Calculated properties

bond-order (force field) run on cubic ZnTe in F-43m, cubic finished: atomic volume = 27.4 Å³/atom [expt.: volume = 28.22 Å³/atom (diffraction)]
rigid-ion Morse (force field) run on Zn2SiO4 phase II finished: atomic volume = 11.3 Å³/atom [expt.: Zn2SiO4 (R-3): volume = 12.52 Å³/atom (diffraction)]
MACE-MPA-0 (machine-learned potential) run on Ba3CaAs2O in P4/mmm finished: atomic volume = 36.8 Å³/atom
PW91 run on tetragonal NaBiS2 in P4/mmm, tetragonal, 2 GPa finished: atomic volume = 22.5 Å³/atom
DFT-PBE run on orthorhombic CoCuC2 in Amm2, orthorhombic, 4.5 GPa (remark: doubtful: the run may have ended in a false, metastable or unconverged electronic or spin state) finished: atomic volume = 8.3 Å³/atom
DFT-PBEsol run on Mg2ZnO3 in C2/m finished: atomic volume = 9.5 Å³/atom
DFT-r2SCAN run on zincblende AlP in F-43m, cubic, +0.8% isotropic strain within the (001) plane finished: atomic volume = 20.7 Å³/atom
DFT-PBEsol run on orthorhombic Ga4As3Bi in Pmm2, orthorhombic, +0.75% isotropic strain within the (001) plane finished: atomic volume = 24.9 Å³/atom